Simulation summary

With DFT-r2SCAN, we obtain for the potassium aluminum phosphide K3AlP2 (space group Ibam) (+0.8% biaxial strain in the (001) plane) (remark: doubtful) a one-third of the trace of the high-frequency dielectric tensor of 5.264 and a long-wavelength index of refraction (isotropic average) of 2.294.
With MS-PBEl, we obtain for Cs2TeN2 (space group R-3m) a formation energy per atom of -0.63 eV atom⁻¹.
Calculations on the barium bismuth oxide Ba2Bi2O5 (space group Ima2) (on the lattice of Ba2In2O5) with DFT-PBEsol yield a nearest-neighbor distance averaged over all atoms of 2.245 angstrom and a mean first-shell distance at the Bi site of 2.217 angstrom.
Experiment gives unstrained GaAs (F-43m) a highest zone-centre phonon of 268.2 cm⁻¹ (far-infrared ellipsometry). With BEEF-vdW, we obtain for SC16 GaAs (space group Pa-3) (+2.25% biaxial strain in the (111) plane) (remark: doubtful: differences from other cells or methods may come from unequal k-meshes, smearings or other settings; without LO-TO splitting) a highest Γ-point phonon frequency of 233 cm-1.
With DFT-PBEsol, we obtain for V2Ag3 (space group I4/mmm) a volume per atom of 15.1 A^3/atom.
In experiments on H4NF (solid, P63mc), the refractive index is 1.315 (at 589 nm, hexagonal). Calculations on H4NF-III with HSE06+BSE yield an Eb (lowest direct exciton) of 1.107 eV, an optical gap (lowest bright exciton) of 7.488 eV and a RI at 589 nm (incl. excitons) of 1.613.
With DFT-PBEsol, we obtain for the rubidium lutetium bromide Rb3LuBr6 (space group R-3) a K0 of 12 GPa.
With DFT-HSE06, we obtain for RbCdSb (space group P63/mmc) a theoretical direct gap Eg,dir of 0.650 eV.
With DFT-HSE06, we obtain for the potassium niobium sulfide KNbS3 (space group Amm2) a theoretical VBM–CBM gap of 0.42 eV.
Calculations on CN (space group Pnnm) (-4.5% biaxial strain in the (010) plane) with PET-OMat-S (machine-learned potential) yield a lowest zone-center optical phonon frequency (negative if imaginary) of 335.1 cm-1.
With HSE06+D3(BJ), we obtain for ordered TiW0.5Mo0.5SSe3 (space group Pmm2) (+1% biaxial strain in the (010) plane) a volume per atom of 19.3 A^3/atom.
With DFT-r2SCAN, we obtain for BaSiS3 (space group C2/m) a volume per atom of 25.4 A^3/atom.